Simulation summary

With evGW@r²SCAN, we obtain for LiAs₃O₈ [C2/m] (-1.5% biaxial strain in the (001) plane) a theoretical energy gap of 5.15 eV.

Calculations on NbMo₃CN₃ [P3m1] (+2.4% biaxial strain in the (0001) plane) with DFT-HSE06 yield a theoretical energy gap of 0.00 eV.

Calculations on CdI2-type hafnium disulphide (-2% uniaxial strain along [0001]) with HSE06+D3 yield a theoretical energy gap of 1.88 eV. In experiments on unstrained HfS2 (P-3m1), the band gap is 2.0 eV (indirect).

Calculations on Au₂CuIn [Fm-3m] with DFT-PBEsol yield a theoretical energy gap of 0.00 eV.

Calculations on Cd₄Bi₃SbO₁₄ [C2/m] with DFT-r2SCAN (remark: doubtful: the gap is so narrow that the bands may be crossed or inverted) yield a theoretical energy gap of 0.06 eV.

Calculations on Sr₂ZnPBi [P2₁/m] with HISS yield a theoretical energy gap of 1.07 eV.

With DFT-r2SCAN, we obtain for CaScMn₂Ge₂ [P-3m1] a theoretical energy gap of 0.00 eV.

Calculations on ScIrPdB₂ [I-4m2] with DFT-r2SCAN yield a theoretical energy gap of 0.00 eV.

Calculations on InCuS [Pnma] with SCAN0 (remark: doubtful) yield a theoretical energy gap of 1.28 eV.

With rSCAN, we obtain for La2YBiO4Te2 [Amm2] (-2% uniaxial strain along [010]) a theoretical energy gap of 1.41 eV.

Calculations on Sr₂ZrTiO₆ [P4/mmm] (on the lattice of Ca2ZrTiO6) with DFT-HSE06 yield a theoretical energy gap of 3.43 eV.

With M06-SX, we obtain for Cd₃HgTe₄ [Fmm2] (+1.5% uniaxial strain along [110]) a theoretical energy gap of 1.11 eV. In the lab, Cd0.75Hg0.25Te (alloy, F-43m) shows an optical gap of 1.15 eV (film, electrodeposited as x = 0.72, annealed at 300 C with Hg loss, optical absorption).

With DFT-r2SCAN, we obtain for Ti₃NiS₆ [R-3] (+3% uniaxial strain along [1-100]) a theoretical energy gap of 0.00 eV. As measured, unstrained Ni0.3333TiS2 (alloy) has a band gap of 0 eV (a metal, no gap).

Calculations on lanthanum dititanate (La₂Ti₂O₇) [C2/m] with DD-r²SCANH yield a theoretical energy gap of 6.74 eV. As measured, La2Ti2O7 (monoclinic perovskite, P21) has a band gap of 3.8 eV.

With DFT-PBEsol, we obtain for Cd₄MnS₄Se [I-4] (spins alternating (001) planes) a theoretical energy gap of 0.85 eV.

With DFT-HSE06, we obtain for RuCuC₅N₆O [I4mm] a theoretical energy gap of 3.66 eV.

With vdW-DF-C09, we obtain for Zn₂LaBiO₆ [R-3] (+1.8% shear strain between [11-20] and [1-100]) a theoretical energy gap of 1.77 eV.

With DFT-HSE06, we obtain for hexagonal LiO [P63/mmc] (+1.5% uniaxial strain along [1-100], other dimensions held) a theoretical energy gap of 4.62 eV. In the lab, unstrained LiO (P63/mmc) shows an optical gap of 3.0 eV (powder, 295 K, UV/Vis diffuse reflectance).

Calculations on Ca₃ScNSb₂ [Immm] with M06-SX yield a theoretical energy gap of 0.55 eV.

With DFT-HSE06, we obtain for Be₂SeS [P-4m2] a theoretical energy gap of 3.44 eV.

With DFT-HSE06, we obtain for Ti₂NiZn₅ [I4/mmm] a theoretical energy gap of 0.00 eV.

Calculations on C₅₂H₃₂N₆ [P-1] with DD-RSH-CAM yield a theoretical energy gap of 3.75 eV.

Calculations on zinc difluoride (ZnF₂) [I4/mmm] (on the lattice of FeF2) with HISS yield a theoretical energy gap of 6.84 eV. Experimentally, unstrained ZnF2 (P42/mnm) has a band gap of 7.0 eV.

Calculations on Sn₂Te₃ [P1] (+1% biaxial strain in the (001) plane) with LAK yield a theoretical energy gap of 0.49 eV.

With rSCAN, we obtain for Ta₂Ir₅Mn [Amm2] a theoretical energy gap of 0.00 eV.

With DD-r²SCANH, we obtain for MgLa₂HfO₆ [R3] (on the lattice of MgY2HfO6) a theoretical energy gap of 7.14 eV.

Calculations on HfPd₂NiGe₂ [P-4m2] with DFT-r2SCAN yield a theoretical energy gap of 0.00 eV.

With WC, we obtain for Al₃Y₃AgCuHg [P-6] a theoretical energy gap of 0.00 eV.

With DFT-HSE06, we obtain for Pt₂CuAl₄ [C2/m] (on the lattice of Ni2CuAl4) a theoretical energy gap of 0.00 eV.

Calculations on Sr₂Ag₂CoO₂Se₂ [I4/mmm] with DFT-HSE06 (remark: doubtful) yield a theoretical energy gap of 0.76 eV.

With evGW0@r²SCAN, we obtain for TlSe-type InGaTe2 [I4/mcm] (+3% uniaxial strain along [100]) (remark: doubtful) a theoretical energy gap of 0.51 eV.

With HSEsol, we obtain for Ni₃Pd₂CuSn₂ [Pm] (on the lattice of Ni3Au2CuSn2) a theoretical energy gap of 0.00 eV.